Q: What does MACE-MPA-0 (machine-learned potential) give for TaMn₂ [P6₃/mmc] (biaxial ε∥ = -2%, (101̄0) plane)?
A: The mean atomic volume is 12.8 Å³ per atom.
In experiments on unstrained TaMn2 (P63/mmc), the volume is 13.26 Å³/atom (diffraction).

Task: estimate the DFT (PBEsol) result for Ag₃In₃AuSb [Pmm2].
Answer: mean atomic volume 21.0 Å³ per atom

Q: What does DFT (PBEsol) give for Zr₃Nb₃SnSb [R3] ([11̄00], [0001] shear strain component = +2.25%)?
A: The electronic density of states near the Fermi level (within about 0.2 eV) is 1.339 states/eV per atom, the energy difference ΔE with respect to the unstrained lattice is 1.120 meV atom⁻¹ and the shearing stress (τ) is 0.972 GPa.

Task: estimate the GW (G₀W₀@PBE) result for HT-LiCoO₂ (under uniaxial strain of +1.5% in the [0001] direction).
Answer: calculated Eg (direct) 1.916 eV